Calculated properties

When potassium palladium arsenide (K₂PdAs₂) (Cmcm, #63) is calculated with r2SCAN+rVV10, the atomic volume is 27.4 Å³/atom.

When beryllium platinum bromide (BePtBr₄) (C2/c, #15) is calculated with HSE06+D3, the atomic volume is 25.7 Å³/atom.

When RbAl2F7 (P4/mmm) is calculated with DFT (r2SCAN), the atomic volume is 13.2 Å³/atom.

When cesium potassium osmium oxide (Cs₂KOsO₆) (C2/m, #12) is calculated with DFT (r2SCAN), the atomic volume is 18.9 Å³/atom.

We ran DFT (r2SCAN) on CaBe(CO₃)F₂ (Pma2, #28) and found that its atomic volume is 12.7 Å³/atom.

When intermetallic Rb₅InPb₈ (R-3m, #166) is calculated with r2SCAN+rVV10, the atomic volume is 38.9 Å³/atom.

When Ba3Ir(CN)3 (R-3c) is calculated with DFT (r2SCAN), the atomic volume is 21.7 Å³/atom.

We ran DFT (PBE) on V2WB4 (Immm) and found that its atomic volume is 9.0 Å³/atom.

We ran DFT (r2SCAN) on intermetallic YMnIn (Imma, #74) and found that its atomic volume is 22.7 Å³/atom.

When SrFe₂O₂S₂ (P-3m1, #164) is calculated with DFT (r2SCAN), the atomic volume is 19.1 Å³/atom.

When intermetallic La₆CoBi₂ (P2₁/c, #14) is calculated with DFT (r2SCAN), the atomic volume is 34.1 Å³/atom.

We ran hybrid DFT (HSE06) on barium silver sulfide (BaAg₂S₂) (I4/mmm, #139) and found that its atomic volume is 22.8 Å³/atom. In experiments on BaAg2S2 (P-3m1), the volume is 23.97 Å³/atom (diffraction).